Calculated properties

## vanadium indium fluoride (VInF3) (space group Pm-3m, #221), -3% biaxial strain in the (111) plane
PBEsol+DMFT results
largest paramagnetic-state d-shell local moment at long times: 2.949 μB
largest equal-time local magnetic moment of any d shell: 2.989 μB

## AlAsGaIn2PSb2 (space group Cm, #8)
DFT (PBEsol) results
G_Hill: 29.84 GPa
Hill-averaged Young's modulus: 76.12 GPa
highest Γ-point phonon frequency of the simulation cell: 347.2 1/cm
formation energy referenced to the Cm phases of In2GaAlAs3P and In2GaAlSb3P: -0.148 meV atom⁻¹
Poisson's ratio (Hill): 0.276
empirically predicted hardness HV: 4.506 GPa

## ferroelectric LiNbO3 (space group R3c), -1% biaxial strain in the (11-20) plane
PBEsol+DMFT results
calculated band gap: 4.89 eV
measured: LiNbO3 (R3c): optical gap 3.72 eV (single crystal, undoped)

## Pd (space group Fm-3m, #225), -1.6% uniaxial strain along [111]
r2SCAN-L results
ρλ perpendicular to the c-axis: 4.699 10⁻¹⁶ Ω m²
product of resistivity and electron mean free path along the c direction: 3.955 10⁻¹⁶ Ω m²
ΔE vs. the undeformed cell: 1.683 meV atom⁻¹
tension-positive uniaxial stress: -2.712 GPa

## 2H-AlCuO2, at 4 GPa
DFT (r2SCAN) results
relative volume change: -2.078 %

## ordered Si0.25Ge0.75 (space group R3m, #160), +1.5% biaxial strain in the (0001) plane
r2SCAN+rVV10 results
volume per atom: 22.4 Å^3/atom

## AlAsGaSb (space group R3m, #160), +1.5% shear strain between [11-20] and [0001]
DFT (PBEsol) results
wavenumber of the lowest-lying optical phonon at the Brillouin zone centre (negative if imaginary): 38.34 1/cm

## Ni5Cu (space group P4/mmm)
rVV10+SOC results
net magnetic moment μ: 0.45 μB/atom

## MgS3Te2Zn4 (space group Imm2, #44)
PET-OMat-S+D3(BJ) (machine-learned potential) results
wavenumber of the lowest-lying optical phonon at the Brillouin zone centre (negative if imaginary): 35.29 1/cm

## CaPd2PGe (space group I4mm)
r2SCAN-L results
DOS within ~0.2 eV of EF: 0.473 states/eV per atom

## intermetallic Rh5Zn (space group P4/mmm, #123), +2.4% biaxial strain in the (001) plane, other dimensions held
DFT (r2SCAN) results
wavenumber of the lowest-lying optical phonon at the Brillouin zone centre (negative if imaginary): 82.09 1/cm

## zirconium molybdenum carbide (Zr2MoC) (space group P-6m2, #187)
DFT (r2SCAN) results
DOS within ~0.2 eV of EF: 0.909 states/eV per atom

## Mo2S7SeW2 (space group P3m1, #156)
r2SCAN+D3(BJ) results
a-axis lattice constant: 3.183 Å
cell length c: 24.93 Å
density: 6.550 g/cc
mean nearest-neighbour (NN) spacing: 2.413 Å
smallest first-neighbour distance of molybdenum: 2.396 Å
longest Mo–X distance (X = first-shell neighbor): 2.509 Å

## CrCoSe2 (space group P-31m)
PBEsol+DMFT results
largest paramagnetic-state d-shell local moment at long times: 3.345 μB
largest equal-time local magnetic moment of any d shell: 3.578 μB

## niobium aluminum carbide (Nb3AlC) (space group Pm-3m, #221)
DFT (LDA) results
wavenumber of the lowest-lying optical phonon at the Brillouin zone centre (negative if imaginary): 167.1 1/cm

## LaMn2Sb2 (space group P-3m1)
DFT (r2SCAN) results
transverse sound velocity vt of the polycrystalline aggregate: 2.210 km/s
θD from the mean sound velocity: 244.9 K

## F2INa (space group P63/mmc, #194)
PET-MAD-S 1.6+D3(BJ) (machine-learned potential) results
volume per atom: 19.9 Å^3/atom

## LT-Mo2O8Zr, -1.6% biaxial strain in the (001) plane
DFT (r2SCAN) results
a-axis lattice constant: 5.814 Å
lattice constant b: 7.223 Å
cell length c: 9.306 Å
density: 3.494 g/cc
mean nearest-neighbour (NN) spacing: 1.781 Å
smallest first-neighbour distance of oxygen: 1.693 Å
measured: Mo2O8Zr (Pmn21): a = 5.88, b = 7.316, c = 9.139 Å (295 K, time-of-flight neutron powder diffraction, on the paper's own axes); unstrained Mo2O8Zr (phase not stated): density 3.9 g/cm³

## ICl3 (space group P-1), at 2 GPa
PET-OMAD-S+D3(BJ) (machine-learned potential) results
wavenumber of the lowest-lying optical phonon at the Brillouin zone centre (negative if imaginary): 63.70 1/cm

## lead germanide (PbGe) (space group P3m1, #156), on the lattice of SnGe
DFT (r2SCAN) results
remark: without LO-TO splitting
highest optical phonon frequency at Γ: 264 1/cm

## TiVGe (space group I4/mmm), +0.5% uniaxial strain along [100]
DFT (PBEsol) results
volume per atom: 14.6 Å^3/atom

## intermetallic BaMgZn (space group P4/nmm, #129), on the lattice of BaMgAu
DFT (r2SCAN) results
remark: doubtful: the average over energy may be far from the value at the Fermi level itself, and can even change the other way
DOS within ~0.2 eV of EF: 0.706 states/eV per atom

## TiMoS4 (space group R3m)
BEEF-vdW results
DOS within ~0.2 eV of EF: 0.293 states/eV per atom

## intermetallic V2Fe (space group Cmcm, #63)
MACE-MPA-0 (machine-learned potential) results
formation energy from the elements: -0.13 eV per atom